formula, space group, case, experimental value, method, volume per atom [Å³/atom]
Al1 Co8 Ta3, "C2/m, no. 12", at 4.5 GPa, -, EAM (force field), 12
Cr, Im-3m, -, volume 11.99 Å³/atom (diffraction), MEAM (force field), 12
O5 Ta1 V1, "P4/nmm, no. 129", -, O5 Ta1 V1 (Pnma): volume 16.19 Å³/atom (diffraction), PET-MAD-S 1.6 (machine-learned potential), 13
La2Sc2SnSi, I4mm, -0.5% biaxial strain in the (001) plane, -, DFT-PBEsol, 26
wurtzite AlSb, -, "(0001) biaxial strain, ε = -4.5%", unstrained AlSb (F-43m): volume 28.86 Å³/atom (diffraction), PET-OMAD-S (machine-learned potential), 27
AgNi2Al, F-43m, at 3 GPa, -, LAK, 13
β-InSe, -, "(0001) biaxial strain, ε = +1.5%", -, PBEsol+D3(BJ), 29
B2 MgY, Pm-3m, -, volume 27.65 Å³/atom (diffraction), WC, 27
Mn3 Zn1, "I4/mmm, no. 139", -, -, revPBE, 13
Mo1 N2 Zr1, "P-3m1, no. 164", -, -, DFT-PBEsol, 11
C3 Nb1 Si2, "I-4m2, no. 119", -1% axial strain in the [001] direction, -, PET-OMat-S (machine-learned potential), 12
O3 Sc2, "R-3c, no. 167", at 2 GPa, O3 Sc2 (Ia-3) at ambient pressure: volume 11.80 Å³/atom (diffraction), rigid-ion Morse (force field), 12